First-principles data

compound	space group	case	functional	remark	result	lab value
LiO (dilithium peroxide)	P4_2/mnm	under biaxial strain of -1% in the (001) plane	DFT (PBEsol)	-	theoretical direct band gap 3.474 eV	unstrained LiO (P63/mmc): optical gap 3.0 eV (powder, 295 K, UV/Vis diffuse reflectance)
Ti4AuZn	P4/mmm	-	DFT (PBEsol)	-	frequency of the lowest Γ-point optical mode (negative values denote imaginary frequencies) 82.92 cm⁻¹	-
Cu3PSe4 (copper selenophosphate)	P-43m	under biaxial strain of +1% in the (001) plane	DFT (PBEsol)	-	frequency of the lowest Γ-point optical mode (negative values denote imaginary frequencies) 58.24 cm⁻¹	-
LuYRu2Si2	P4mm	-	PET-OMat-S (machine-learned potential)	-	average volume per atom 19.0 Å3/atom	-
ordered Sc0.5In0.25Al0.25N	R-3m	+1.5% equibiaxial strain in (0001), other strain components zero	r2SCAN meta-GGA	-	average distance from each atom to its closest neighbor 2.223 Å; smallest first-neighbour distance of nitrogen 2.165 Å; longest center-to-vertex distance in the N coordination polyhedron 2.312 Å	-
anticotunnite dilithium oxide	-	under biaxial strain of -2.4% in the (001) plane	DFT (PBEsol)	-	strain energy per atom 5.328 meV/atom; mean in-plane stress (negative in compression) -4.888 GPa	-
MoPd	Pmma	-	rev-vdW-DF2	-	DOS within ~0.2 eV of E_F 0.828 states/eV per atom; mean Fermi velocity ⟨v_F⟩ 3.756 10⁵ m/s	-
TiSi (titanium monosilicide)	P6_3/mmc	-	HSE06 hybrid DFT	-	DOS within ~0.2 eV of E_F 0.411 states/eV per atom; mean Fermi velocity ⟨v_F⟩ 6.673 10⁵ m/s	-
CrTiSi3C5	P3m1	-	DFT (PBEsol)	-	G_Hill 86.74 GPa; Hill-averaged Young's modulus 227.6 GPa; elastic stiffness constant C11 376.4 GPa; elastic stiffness constant C12 125.7 GPa; elastic stiffness constant C13 109.1 GPa; elastic stiffness constant C33 374.4 GPa	-
GaAl2As2Sb	P3m1	-	DFT (PBEsol)	-	B_0 63 GPa	-
CaBiO2I	I4mm	-	AM05	-	average volume per atom 21.2 Å3/atom	-
KRhSe2	R3m	under biaxial strain of +3% in the (0001) plane	r2SCAN meta-GGA	-	frequency of the lowest Γ-point optical mode (negative values denote imaginary frequencies) 99.23 cm⁻¹	-
Ac4Se3SCl4	P-43m	-	DFT (PBEsol)	-	electron effective mass m* 0.62 m_e	-
Ti2Hg	I4/mmm	-	PET-OMAD-S (machine-learned potential)	-	formation enthalpy -0.16 eV per atom	-
Lu2CrO6	I-42m	-	r2SCAN meta-GGA	-	lattice parameter a 3.983 Å; c-axis lattice parameter 14.54 Å; mass density 7.170 g/cm3; average distance from each atom to its closest neighbor 1.897 Å; smallest first-neighbour distance of lutetium 2.223 Å; longest center-to-vertex distance in the Lu coordination polyhedron 2.245 Å	-
NaTlSe2S	Cm	-	r2SCAN meta-GGA	doubtful	hole effective mass (harmonic mean over directions) 2.110 m_e	-
AuCuGa2Se4	I-42m	-	SOGGA	-	theoretical bandgap energy 0.00 eV	-
CdSb2	I4_122	under biaxial strain of +0.75% in the (110) plane	MACE-MPA-0 (machine-learned potential)	-	frequency of the lowest Γ-point optical mode (negative values denote imaginary frequencies) 29.62 cm⁻¹	-
TiAu2Zn	P4/mmm	on the lattice of ScAu2Zn	PBEsol+DMFT	-	largest paramagnetic-state d-shell local moment at long times 0.653 μ_B; largest unscreened (instantaneous) d-shell local moment 1.753 μ_B; quasiparticle mass enhancement 1/Z 1.551	-
CaPdCu	Imma	-	optB88-vdW	-	DOS within ~0.2 eV of E_F 0.315 states/eV per atom	-
CsSnSb	P3m1	-	r2SCAN+rVV10	-	average volume per atom 40.8 Å3/atom	-
SrW2O6	C2/m	-1% biaxial strain in the (001) plane	r2SCAN meta-GGA	-	strain energy per atom 2.712 meV/atom; mean in-plane stress (negative in compression) -3.068 GPa	-
CdHgTe2	P3m1	-	PET-OMAD-S (machine-learned potential)	-	average volume per atom 34.4 Å3/atom	-
inverse perovskite Ti3InN	-	+2% equibiaxial strain in (001), other strain components zero	r2SCAN+D3(BJ)-ATM+SOC	-	strain energy per atom 10.32 meV/atom; mean in-plane stress (negative in compression) 5.657 GPa	-